{"compound": "BaCu2O3 (barium copper oxide)", "space_group": "Cmmm", "method": "DFT-PBEsol", "volume [Å³/atom]": 14.6}
{"compound": "Al2SnGeP4", "space_group": "Amm2", "system": "ordered Amm2 structure with 100% unlike-atom pairs", "method": "PET-MAD-S 1.6 (machine-learned potential)", "volume [Å³/atom]": 21.4}
{"compound": "WGe2 (tungsten germanide)", "space_group": "I4/mmm", "method": "LAK", "volume [Å³/atom]": 15.3}
{"compound": "InSbSSe2", "space_group": "P3m1", "system": "+1% uniaxial strain along [11-20]", "method": "rev-vdW-DF2", "volume [Å³/atom]": 25.7}
{"compound": "Al4BP5", "space_group": "I-4m2", "method": "SCAN+rVV10", "volume [Å³/atom]": 18.5}
{"compound": "Zn3Cd3TeS3Se2", "space_group": "Cm", "method": "DFT-r2SCAN", "volume [Å³/atom]": 24.9}
{"compound": "Pd5Ag2Te", "space_group": "I4mm", "method": "DFT-PBEsol", "volume [Å³/atom]": 16.0}
{"compound": "VSi3C4", "space_group": "R3m", "method": "DFT-PBEsol", "volume [Å³/atom]": 10.6}
{"compound": "Mn2Zr2CSn2", "space_group": "I4/mmm", "method": "DFT-PBEsol", "volume [Å³/atom]": 16.8}
{"compound": "intermetallic Y2Pt4MgGa", "space_group": "P-3m1", "method": "DFT-PBEsol", "volume [Å³/atom]": 18.6}
{"compound": "intermetallic Zr2Nb2AlGa", "space_group": "I4mm", "method": "DFT-r2SCAN", "volume [Å³/atom]": 19.2}
{"compound": "AgAu2InSn2", "space_group": "P-4m2", "method": "DFT-r2SCAN", "volume [Å³/atom]": 23.3}
{"compound": "rock salt GeS", "method": "DFT (LDA)", "volume [Å³/atom]": 18.5, "expt.": "GeS (Pnma): volume 20.48 Å³/atom (diffraction)"}
{"compound": "Co5Pt2PdNi2", "space_group": "P4/mmm", "method": "EAM (force field)", "volume [Å³/atom]": 12.2}
{"compound": "Ag2Mg3P2S", "space_group": "P4/mmm", "method": "PET-OMAD-S (machine-learned potential)", "volume [Å³/atom]": 17.6}
{"compound": "beta-Li3PO4", "system": "-1% [100] uniaxial strain", "method": "DFT (LDA)", "volume [Å³/atom]": 9.2, "expt.": "unstrained Li3PO4 (Pmn21): volume 9.72 Å³/atom (diffraction)"}
{"compound": "BiMoN3 (bismuth molybdenum nitride)", "space_group": "Ama2", "system": "+1% [100] uniaxial strain", "method": "DFT-HSE06", "volume [Å³/atom]": 15.5}
{"compound": "intermetallic Pd8AgAu", "space_group": "P2/m", "method": "DFT-r2SCAN", "volume [Å³/atom]": 15.4}
{"compound": "Zn4SSe2Te", "space_group": "Pmm2", "system": "under an applied pressure of 4 GPa", "method": "PET-MAD-S 1.6 (machine-learned potential)", "volume [Å³/atom]": 21.9}
{"compound": "CoAl2Si2 (cobalt aluminum silicide)", "space_group": "C2/m", "method": "DFT-r2SCAN", "volume [Å³/atom]": 13.9}
{"compound": "C3H6N8", "space_group": "P-1", "system": "at 2 GPa", "method": "r²SCAN+D3(BJ)", "volume [Å³/atom]": 7.7, "expt.": "C3H6N8 (P-1) at ambient pressure: volume 8.57 Å³/atom (150 K, diffraction)"}
{"compound": "intermetallic CrAl", "space_group": "Fd-3m", "system": "(110) in-plane biaxial strain of -1.5%", "method": "DFT (LDA)", "volume [Å³/atom]": 11.9}
{"compound": "Al3In3As4P2", "space_group": "Cm", "system": "under an applied pressure of 1 GPa", "method": "DFT-PBEsol", "volume [Å³/atom]": 24.1}
{"compound": "GaIn7Sb5As3", "space_group": "P3m1", "system": "under an applied pressure of 4 GPa", "method": "DFT-r2SCAN", "volume [Å³/atom]": 29.8}